First-principles data

| Formula | Space group | System | experiment | Functional | Remark | Result |
|---|---|---|---|---|---|---|
| Sr2HfSnO6 | I4/m | uniaxial ε_[110] = -3%, ε⊥ = 0 | - | SevenNet-l3i5 (machine-learned potential) | - | ΔE vs. the undeformed cell 10.97 meV per atom; uniaxial normal stress (compression negative) -8.704 GPa |
| Ge5SSeTe3 | Cm | uniaxial ε_[010] = +3%, ε⊥ = 0 | - | PET-OMat-S (machine-learned potential) | - | ΔE vs. the undeformed cell 5.051 meV per atom; uniaxial normal stress (compression negative) 2.022 GPa |
| Ni2InSb | Fm-3m | external pressure of 4 GPa | - | DFT-PBEsol | - | near-Fermi-level density of states (DOS, window half-width ≈ 0.2 eV) 0.497 states/eV per atom; Fermi-surface average of vF 4.728 10⁵ m/s |
| In | Im-3m | uniaxially strained by +1% along [111] | - | BLYP | - | near-Fermi-level density of states (DOS, window half-width ≈ 0.2 eV) 0.529 states/eV per atom; Fermi-surface average of vF 12.12 10⁵ m/s; ΔE vs. the undeformed cell -0.306 meV per atom; uniaxial normal stress (compression negative) -0.160 GPa |
| vacancy-ordered double perovskite Cs2SnBr6 | Fm-3m | - | - | MACE-MPA-0 (machine-learned potential) | - | longitudinal sound speed in the polycrystalline material 2.069 km s⁻¹; transverse elastic wave velocity in the polycrystal 1.216 km s⁻¹; Debye temperature from elastic constants 117.8 K |
| IrSe2 | P-3m1 | -1.2% (0001) biaxial strain | unstrained IrSe2 (Pnma): volume 19.35 Å³/atom (diffraction) | DFT (LDA) | - | volume per atom 19 Å3/atom |
| Ba3Sn2Te7 | I4/mmm | external pressure of 2 GPa | - | DFT-r2SCAN | - | volume per atom 36 Å3/atom |
| LiBeAs | P63/mmc | - | - | DFT-PBE | - | lowest q = 0 optical phonon frequency ν_opt (minus sign if imaginary) 69.33 1/cm; average ε∞ 11.05; polarization-averaged long-wavelength refractive index 3.324 |
| VC | Fm-3m | lattice parameters set to TiC values | - | DFT-r2SCAN | - | near-Fermi-level density of states (DOS, window half-width ≈ 0.2 eV) 0.666 states/eV per atom; Fermi-surface average of vF 4.170 10⁵ m/s |
| rock-salt AgF | Fm-3m | - | - | TPSS | - | Fermi-surface average of vF 2.160 10⁵ m/s |
| TiTaSiGe | Pmmm | -3% (010) biaxial strain | - | DFT-PBE | - | volume per atom 15 Å3/atom |
| PdAu2In | P3m1 | external pressure of 8 GPa | - | revTPSS | - | calculated band gap 0.0 eV |
| Na2TaVO6 | Fm-3m | at 12 GPa | - | DFT-PBEsol | - | volume per atom 11 Å3/atom |
| TiCr3N4 | Pm-3m | - | - | PET-OMat-S (machine-learned potential) | without LO-TO splitting | top zone-centre optical mode 524 1/cm |
| cubic ReO3 | Pm-3m | +1.5% biaxial strain in the (110) plane | - | PET-OMat-S (machine-learned potential) | without LO-TO splitting | top zone-centre optical mode 679 1/cm |
| ordered In0.75Al0.25 | P4/mmm | - | - | DFT-PBEsol | - | near-Fermi-level density of states (DOS, window half-width ≈ 0.2 eV) 0.479 states/eV per atom; Fermi-surface average of vF 9.865 10⁵ m/s |
| CsSnI2Br | P4/mmm | chemically ordered, P4/mmm | - | MACE-MPA-0 (machine-learned potential) | - | volume per atom 47 Å3/atom |
| ordered In1.5Ga0.5S3 | R3 | - | - | MACE-MPA-0 (machine-learned potential) | - | K0 77 GPa |
| HfZrP2Br2 | - | 2D slab, lattice parameters set to HfZrP2Cl2 values | - | HSE06@PBE | - | calculated minimum direct band gap 2.780 eV |
| PbCr2GeO6 | P4mm | - | - | LAK | - | near-Fermi-level density of states (DOS, window half-width ≈ 0.2 eV) 0.351 states/eV per atom; spin polarisation in the vicinity of the Fermi level 100 %; highest spin magnetic moment among all atomic sites 2.343 μ_B |
| ordered Sc0.5In0.5N | R-3m | - | - | DFT-PBEsol | - | static dielectric constant 43 |
| ordered Ge0.125Si0.875 | P-4m2 | -2% (001) biaxial strain | - | GFN1-xTB (tight binding) | - | volume per atom 22 Å3/atom |
| ordered In0.5Ga0.5S | P-6m2 | uniaxially strained by +3% along [0001] | - | PBE+D3(BJ) | doubtful | average ε∞ 6.466; polarization-averaged long-wavelength refractive index 2.543 |
| YInAlN3 | P3m1 | - | - | PET-OMat-S (machine-learned potential) | - | Hill-averaged shear modulus GH 81.01 GPa; aggregate Young's modulus Y (VRH) 209.8 GPa; elastic constant C11 291.3 GPa; elastic constant C12 136.9 GPa; elastic constant C13 80.80 GPa; elastic constant C33 356.7 GPa |